{"compound": "Rb3NbO8", "space_group": "I-42m", "system": "-0.5% biaxial strain in the (100) plane", "method": "r2SCAN meta-GGA", "remark": "doubtful", "directionally averaged hole effective mass (harmonic mean) [m_e]": 4.420}
{"compound": "SrSc2ZrO6", "space_group": "P4/mmm", "method": "rigid-ion Morse (force field)", "remark": "without LO-TO splitting", "highest Γ-point phonon frequency [cm⁻¹]": 972}
{"compound": "C3Si7", "space_group": "R3m", "method": "PET-MAD-S 1.6 (machine-learned potential)", "modulus of rigidity (Hill average) [GPa]": 81.46, "VRH-averaged elastic modulus E [GPa]": 202.5, "elastic stiffness constant C11 [GPa]": 210.5, "elastic stiffness constant C12 [GPa]": 42.10, "elastic stiffness constant C13 [GPa]": 98.98, "elastic stiffness constant C33 [GPa]": 350.6}
{"compound": "ordered HgS0.5Se0.5", "space_group": "P3m1", "method": "DFT (PBEsol)", "compression modulus [GPa]": 55}
{"compound": "monostrontium ruthenate", "space_group": "Imma", "method": "SevenNet-l3i5 (machine-learned potential)", "volume [Å3/atom]": 13, "experiment": "SrRuO3 (Pnma): volume 12.08 Å³/atom (diffraction)"}
{"compound": "BaPbSn2O6", "space_group": "P4/mmm", "system": "on the lattice of BaPbTi2O6", "method": "MS2", "directionally averaged hole effective mass (harmonic mean) [m_e]": 0.914}
{"compound": "Zn3In2GeO8", "space_group": "Cm", "method": "DFT (PBEsol)", "volume [Å3/atom]": 12}
{"compound": "bismuth sesquioxide", "space_group": "Fd-3m", "system": "+0.5% biaxial strain in the (111) plane", "method": "rev-vdW-DF2", "volume [Å3/atom]": 18, "experiment": "unstrained Bi2O3 (P-421c): volume 16.88 Å³/atom (diffraction)"}
{"compound": "pilsenite (Bi4Te3)", "space_group": "R-3m", "system": "+3% biaxial strain in the (0001) plane, other dimensions held", "method": "SevenNet-0+D3(BJ) (machine-learned potential)", "E(ε) − E(0) [meV per atom]": 15.02, "direction-averaged in-plane stress σip (positive for tension) [GPa]": 2.268}
{"compound": "FeNi", "space_group": "R-3m", "method": "DFT (PBEsol)", "crystal density [g/cm^3]": 8.832, "average nearest-neighbor distance ⟨dNN⟩ [angstrom]": 2.472, "unit-cell parameter a [angstrom]": 2.472, "c-axis lattice parameter [angstrom]": 12.21, "avg. NN distance at the Fe site (12 neighbors) [angstrom]": 2.479, "experiment": "FeNi (tetrataenite, P4/mmm): density 8.28 g/cm³"}
{"compound": "Ti3VC2N2", "space_group": "R-3m", "system": "-1.6% uniaxial strain along [0001]", "method": "DFT (PBE)", "⟨ε⊥⟩ [%]": 0.393}
{"compound": "magnesium telluride", "space_group": "Fm-3m", "method": "r2SCAN meta-GGA", "calculated band gap [eV]": 1.0, "experiment": "MgTe (F-43m): band gap 3.6 eV"}
{"compound": "Ag4Bi", "space_group": "Ccce", "system": "at 0.5 GPa", "method": "PW91", "density of states within about 0.2 eV of the Fermi energy [states/eV per atom]": 0.317}
{"compound": "Mn2Sb2Te5", "space_group": "P-3m1", "system": "spins ferromagnetic", "method": "r2SCAN meta-GGA", "total magnetic moment per atom [μ_B/atom]": 1.1}
{"compound": "HfSi5C3Ge3", "space_group": "P3m1", "method": "DFT-LDA", "remark": "doubtful: it includes the strain energy of another functional's geometry", "formation enthalpy [eV per atom]": 0.1}
{"compound": "Nb2VN3", "space_group": "Immm", "system": "at 1.5 GPa", "method": "DFT (PBEsol)", "total magnetic moment per atom [μ_B/atom]": 0.1}